- HfNbONS₂ (#4): G0W0 with spin-orbit coupling theoretical bandgap energy 2.40 eV
- AlTiO₃ (#155): HSE06 theoretical bandgap energy 1.23 eV
- Mg₁₁Zn(NO₃)₂(OH)₁₄F₈ (#1): HSE06 theoretical bandgap energy 4.70 eV
- lithium iodide (#129): G0W0 with spin-orbit coupling theoretical bandgap energy 6.35 eV; vs experiment: LiI (Fm-3m): band gap = 6.0 eV
- SrSn₂S₃ (#44): HSE06 theoretical bandgap energy 0.72 eV
- Ni₅Al₆O₁₄ (#2): HSE06 theoretical bandgap energy 4.56 eV
- YAlTeO₆ (#149): DD-r2SCANH with spin-orbit coupling theoretical bandgap energy 7.05 eV
- LuScTe₂Se₂ (#15): HSE06 theoretical bandgap energy 1.05 eV
- Li₂Ba₃Zr(PO₄)₄ (#147): PBEsol theoretical bandgap energy 3.85 eV
- r-boron nitride (#160): HSE06 theoretical bandgap energy 5.40 eV; vs experiment: optical gap = 5.95 eV (3-layer polytype, 8 K, micro-photoluminescence)
- NdHf₃F₁₅ (#160): HSE06 (remark: 4f levels left out) theoretical bandgap energy 9.25 eV
- Ti₂VB₄C (#166): r²SCAN theoretical bandgap energy 0.00 eV
- TiGeO₄ (#65): an optimally tuned hybrid with spin-orbit coupling theoretical bandgap energy 3.32 eV
- Lu6Cr3Th11O40 (P-42m): HSE06 theoretical bandgap energy 3.40 eV
- MnGaAl₂Sb₃Se (#160): HSE06 theoretical bandgap energy 1.31 eV
- SrTaS3 (Pnma): PBEsol theoretical bandgap energy 0.00 eV